First-principles data

formula; space group; case; functional; remark; result; experiment
La2OSeF2; P63/m; -; r²SCAN; -; highest polar longitudinal frequency 486 cm-1; -
Sr3MoO6; R-3; -; r²SCAN; -; "vibrational free energy (50 K) 57 meV/atom; vibrational free energy (100 K) 55 meV/atom; vibrational free energy (200 K) 44 meV/atom; vibrational free energy (298 K) 25 meV/atom; vibrational free energy (600 K) -72 meV/atom; vibrational free energy (1000 K) -258 meV/atom"; -
cubic AlN; No. 216; n-type conduction; HSE06 + SOC; -; "Seebeck coefficient at 300 K (doping 1e+18 per cm³) -460 μV/K; Seebeck coefficient at 300 K (doping 1e+19 per cm³) -266 μV/K; Seebeck coefficient at 300 K (doping 1e+20 per cm³) -100 μV/K; Seebeck coefficient at 300 K (doping 1e+21 per cm³) -24 μV/K"; -
CaY2O4; Pnma; -; r²SCAN; without LO-TO splitting; highest zone-center phonon 650 cm⁻¹; -
Ca4ZnCoSi4O14; P-4; -; r2SCAN+U and HSE06; -; "largest longitudinal e 0.08 C/m²; largest longitudinal d 2.0 pC/N; largest shear d 6.2 pC/N; size of hydrostatic d 0.0 pC/N; largest longitudinal g 20.6 mV m/N; largest thickness coupling k2 0.0 %"; -
MgCaBaSbP; No. 36; T = 300 K; r2SCAN+rVV10; -; "median free path (heat carriers) 34 nm; median speed (heat carriers) 2.1 km/s; median lifetime (heat carriers) 15 ps"; -
rock-salt NaF; -; positive charge carriers (holes); r2SCAN + SOC; The holes are so heavy that they may hop rather than move in bands, which the calculation assumes; "Seebeck coefficient at 900 K (doping 1e+18 per cm³) 975 μV/K; Seebeck coefficient at 900 K (doping 1e+19 per cm³) 777 μV/K; Seebeck coefficient at 900 K (doping 1e+20 per cm³) 579 μV/K; Seebeck coefficient at 900 K (doping 1e+21 per cm³) 382 μV/K"; -
calcite-type ZnCO₃; -; T = 300 K; r²SCAN; -; "lattice thermal conductivity 5.3 W/(m K); isotopically pure lattice thermal conductivity 5.3 W/(m K); lattice thermal conductivity in 100 nm grains 4.1 W/(m K); lattice thermal diffusivity 1.9 mm²/s; isochoric heat capacity 2.77 MJ/(m³ K); heat capacity weighted anharmonic linewidth percent of frequency 2.3"; thermal conductivity 3.43 W/(m K) (polycrystal, 97% dense, 308 K, steady state)
K2PtC2; P-3m1; holes; HSE06 + SOC; -; "Seebeck coefficient at 600 K (doping 1e+18 per cm³) 730 μV/K; Seebeck coefficient at 600 K (doping 1e+19 per cm³) 531 μV/K; Seebeck coefficient at 600 K (doping 1e+20 per cm³) 332 μV/K; Seebeck coefficient at 600 K (doping 1e+21 per cm³) 124 μV/K"; -
Nb₃KO₈; No. 63; -; r²SCAN; -; "highest phonon frequency 1000 cm-1; highest longitudinal phonon frequency at gamma 1000 cm-1; mean phonon frequency 360 cm-1; Debye temperature of the mean phonon frequency 691 K; widest phonon gap 42 cm-1; zero point energy 67.0 meV/atom"; -
Cd3PCl3; P-3m1; -; r2SCAN+rVV10; -; isochoric specific heat at 298 K 0.347 J/(g K); -
CdZnO2; P3m1; at 300 K; r²SCAN; -; "lattice thermal conductivity 12 W/(m K); isotopically pure lattice thermal conductivity 13 W/(m K); lattice thermal conductivity in 100 nm grains 8.0 W/(m K); lattice thermal diffusivity 4.9 mm²/s; isochoric heat capacity 2.48 MJ/(m³ K); heat capacity weighted anharmonic linewidth percent of frequency 1.6"; -